formula	space group	system	lab value	functional	remark	result
N	C2221	at 1 GPa	-	rev-vdW-DF2	-	mean atomic volume 18 A^3/atom
Nb3B4	Immm, no. 71	+2.4% isotropic strain within the (010) plane	Nb3B4 (Immm): a = 3.137, b = 3.305, c = 14.82 Å (diffraction, on the paper's own axes); unstrained Nb3B4 (Immm): density = 7.3 g/cm³	r2SCAN	-	lattice constant a 3.220 Å; b 3.253 Å; c 14.43 Å; mass density 7.075 g/cc; mean distance to the closest neighbouring atom 2.099 Å; distance from niobium to the closest atom in its first coordination shell 2.383 Å
C2H4O2SSe	Pc, no. 7	-3% strain applied along the [010] axis	-	r2SCAN+D3(BJ)	-	electron effective mass m* 1.06 m_0
HfPt7	I4/mmm, no. 139	-	-	PBEsol	-	mean atomic volume 15 A^3/atom
Pt2CoNiAl4	P4mm, no. 99	-	-	AM05	-	D(E) averaged from about 0.2 eV below to about 0.2 eV above EF 0.516 states/eV per atom
Ag6In2BiSb	P-6m2, no. 187	-	-	MACE-MPA-0 (machine-learned potential)	-	mean atomic volume 24 A^3/atom
L12 CrPt3	Pm-3m, no. 221	(110)-plane biaxial strain: +3%, cell clamped out of plane	-	PBEsol	-	mean distance to the closest neighbouring atom 2.729 Å; distance from platinum to the closest atom in its first coordination shell 2.729 Å; longest Pt bond length in the first coordination shell 2.811 Å
C10H6Se2	P-1, no. 2	+1% isotropic strain within the (001) plane	unstrained C10H6Se2 (P-1): volume = 12.25 Å³/atom (298 K, diffraction)	PET-OMat-S+D3(BJ) (machine-learned potential)	-	mean atomic volume 12 A^3/atom
C13H6Se12	P-1	-	-	TM	-	electron effective mass m* 1.96 m_0
TiSHCl	R3m, no. 160	+0.8% isotropic strain within the (0001) plane	-	rVV10	-	electron effective mass m* 1.85 m_0
Ta2Si	I4/mcm, no. 140	+1.6% strain applied along the [100] axis	-	HSE06	-	D(E) averaged from about 0.2 eV below to about 0.2 eV above EF 0.378 states/eV per atom; E(ε) − E(0) 2.737 meV per atom; uniaxial stress σ (positive in tension) 3.707 GPa
Pd3S	Cmcm, no. 63	-2% isotropic strain within the (010) plane	-	MACE-MPA-0 (machine-learned potential)	-	E(ε) − E(0) 5.703 meV per atom; mean in-plane normal stress in the tension-positive convention -2.951 GPa
InGa2AlAs4	Pm	-	-	PBEsol	-	mean atomic volume 24 A^3/atom
Sr2VGeO6	Fm-3m	-	-	MVS	doubtful: the cells may differ in a second way, such as a distortion that only some of them made, so their differences needn't come from the stated change	theoretical electronic band gap 0.0 eV
NaErTe2	R-3m, no. 166	-	-	MACE-MPA-0 (machine-learned potential)	-	mean atomic volume 32 A^3/atom
KSnAs	P6_3mc, no. 186	-	-	SCAN	-	directional harmonic mean hole mass ⟨1/mh*⟩⁻¹ 0.334 m_0
CdInAsTe	R3m, no. 160	-	-	PBEsol	-	mass density 5.738 g/cc; mean distance to the closest neighbouring atom 2.668 Å; lattice constant a 4.417 Å; c 22.08 Å; average As-site bond length (4 nearest neighbors) 2.650 Å
CeRu2P2	I4/mmm	-	-	r2SCAN	-	mean atomic volume 16 A^3/atom
C38-type MnAlGe	-	+1% strain applied along the [100] axis	unstrained MnAlGe (P4/nmm): ordered moment = 1.4 μB (powder, for Mn, neutron diffraction)	r2SCAN	-	D(E) averaged from about 0.2 eV below to about 0.2 eV above EF 0.334 states/eV per atom; degree of spin polarisation around EF 45.23 %; largest local magnetic moment (spin contribution) 2.601 μ_B
Ag2S3	R-3m	at 7.5 GPa	-	rVV10	-	mean atomic volume 17 A^3/atom
NaScPb2O6	R3	-	-	PBEsol	-	lattice constant a 5.598 Å; c 14.75 Å; mass density 7.197 g/cc; mean distance to the closest neighbouring atom 2.135 Å
FeSbO4	I4_1md, no. 109	+2.4% isotropic strain within the (001) plane	-	r2SCAN	-	E(ε) − E(0) 12.55 meV per atom; mean in-plane normal stress in the tension-positive convention 7.269 GPa
CaSc2SiO6	Cc, no. 9	fixed CaAl2SiO6 cell	-	HSE06	-	theoretical lowest direct band-gap energy E_dir 6.500 eV
RuCuPtAl	F-43m, no. 216	-	-	SOGGA	without LO-TO splitting	ω_max(Γ) 265 cm^-1